Simulation summary

- CoRh2Pt (I-4m2): GGA-PBEsol cell volume per atom 13.2 Å³ per atom
- RaSrSTe (R3m), +3% uniaxial strain along [0001]: r2SCAN+rVV10 strain energy 4.563 meV/atom, applied uniaxial stress (σ > 0 for tension) 1.400 GPa
- yttrium aluminum germanide (YAlGe) (Cmcm): r2SCAN+D3(BJ) cell volume per atom 22.2 Å³ per atom; vs expt.: volume 20.31 Å³/atom (diffraction)
- magnesium scandium sulfide (Mg3ScS4) (Cmmm): r²SCAN cell volume per atom 17.7 Å³ per atom